## rhombohedral FrKI2 (No. 166)
r2SCAN results
atomic volume: 52.9 Å³ per atom

## monoclinic Sb2SeTe2 (No. 12)
SevenNet-l3i5+D3(BJ) (machine-learned potential) results
atomic volume: 29.7 Å³ per atom
experimental value: Sb2SeTe2 (R-3m): volume = 30.32 Å³/atom (302 K, diffraction)

## PdSn4 (Ccce)
BEEF-vdW results
atomic volume: 25.7 Å³ per atom
experimental value: volume = 23.55 Å³/atom (diffraction)

## orthorhombic PbCN2 (lead cyanamide) (No. 62)
LDA results
atomic volume: 14.9 Å³ per atom
experimental value: PbCN2 (Pna21): volume = 15.75 Å³/atom (diffraction)

## tetragonal Ti4FeNi (No. 123)
PET-OMat-S (machine-learned potential) results
atomic volume: 14.4 Å³ per atom

## orthorhombic La2CuPd5Ni4 (No. 65)
PBEsol results
atomic volume: 16.0 Å³ per atom

## tetragonal CaCo4Sn6 (No. 121)
r²SCAN+rVV10 results
atomic volume: 18.6 Å³ per atom

## monoclinic HfMoO5 (No. 6)
r2SCAN results
atomic volume: 12.9 Å³ per atom